## TaKSe$_2$ (space group P6$_3$/mmc, no. 194)
HSE06 results
calculated energy gap: 1.10 eV

## Al$_4$CuCo$_2$Ru (space group I4/mmm, no. 139), (001)-plane biaxial strain: +1.5%, cell clamped out of plane
PET-OMat-S (machine-learned potential) results
strain energy: 6.148 meV/atom
mean in-plane stress (negative in compression): 5.064 GPa

## AlAu$_6$ (space group R$\bar{3}$, no. 148)
SevenNet-l3i5 (machine-learned potential) results
average volume per atom: 17.9 A^3/atom

## A15 PdV$_3$
LDA results
formation enthalpy: -0.16 eV per atom

## AlGa$_2$InSb$_4$ (space group Aem2, no. 39)
PBEsol+D3 results
remark: doubtful: it includes the strain energy of another functional's geometry
total-energy difference E − E(ordered I$\bar{4}$): 1.948 meV/atom

## Sr2Ni4Mg3Zn3 (space group P6/mmm)
AM05 results
formation enthalpy: -0.08 eV per atom

## Co$_4$Ir$_2$MoW (space group Amm2, no. 38), -1% isotropic strain within the (001) plane
r2SCAN results
density of states within about 0.2 eV of the Fermi energy: 0.521 states/eV per atom
near-E$_F$ spin polarization: 17.79 %
highest spin magnetic moment among all atomic sites: 1.141 μ_B

## KH$_2$PO$_3$Se (space group Cm, no. 8)
WC results
formation enthalpy: -1.49 eV per atom

## AuRbS$_2$ (space group Cmcm, no. 63)
HSE06 results
calculated direct gap E$_g$,dir: 2.425 eV

## ZnHg$_2$MgTe$_4$ (space group P$\bar{4}$m2, no. 115), uniaxial strain ε = -1% along [001]
r2SCAN results
directional harmonic mean hole mass ⟨1/m$_h$*⟩⁻¹: 0.164 m0
strain energy: 0.270 meV/atom
uniaxial stress σ (positive in tension): -0.258 GPa

## C$_2$H$_6$N$_{10}$O$_2$ (space group P$\bar{1}$, no. 2)
r2SCAN+D3(BJ) results
calculated direct gap E$_g$,dir: 3.596 eV

## Mo$_2$NbZrSi$_2$ (space group Pmn2$_1$, no. 31)
MS0 results
density of states within about 0.4 eV of the Fermi energy: 0.557 states/eV per atom

## CuAu-type IrNb
r2SCAN results
average volume per atom: 15.9 A^3/atom
observed: volume 15.67 Å³/atom (diffraction)

## hcp Ar (space group P6$_3$/mmc, no. 194), P = 4 GPa
MS1 results
directional harmonic mean hole mass ⟨1/m$_h$*⟩⁻¹: 1.961 m0

## VWMn4 (space group P-3m1, trigonal), constrained to the NbWMn4 lattice
r2SCAN results
c$_{33}$: 370.9 GPa
c$_{44}$: 69.02 GPa
Poisson's ratio ν$_H$ in the Hill approximation: 0.344
longitudinal sound velocity v$_l$ (polycrystalline): 5.814 km/s
polycrystalline shear wave velocity: 2.833 km/s
Debye characteristic temperature from elastic data: 408.2 K

## Ni$_2$RuW$_5$ (space group P$\bar{4}$m2, no. 115)
r2SCAN results
density: 16.53 g/cm^3
mean nearest-neighbour distance: 2.486 angstrom
cell parameter a: 4.859 angstrom
cell parameter along the c axis: 4.840 angstrom
⟨d$_{NN}$⟩ (Ru site, 14-fold coordination): 2.815 angstrom

## VRhCoIr (space group Pmmm)
PBEsol results
formation enthalpy: -0.37 eV per atom

## U2RuGa8 (space group P4/mmm, tetragonal), uniaxial strain ε = +2.4% along [001]
r2SCAN results
remark: not the ground state; doubtful
net magnetization: 0.46 μB per atom

## Ni$_7$Mn (space group I4/mmm, no. 139)
OFR2 results
net magnetization: 0.98 μB per atom

## FeLaSrBaO$_6$ (space group F$\bar{4}$3m, no. 216)
PBEsol results
remark: not the ground state
formation enthalpy: -2.48 eV per atom

## Ti2Al2C3 (space group C2/m), on the lattice of Hf2Al2C3
PBEsol results
calculated energy gap: 0.00 eV

## Po3AsP (space group P2/c), +2.25% biaxial strain in the (100) plane, other dimensions held
rev-vdW-DF2 results
strain energy: 7.917 meV/atom
mean in-plane stress (negative in compression): 1.820 GPa

## Sc3CuO (space group Cmcm), -1% uniaxial strain along [100]
PBEsol results
average volume per atom: 15.6 A^3/atom

## TaCr$_3$Cu$_2$S$_8$ (space group R$\bar{3}$m, no. 166), UUD spin structure
HSE06 results
net magnetization: 0.21 μB per atom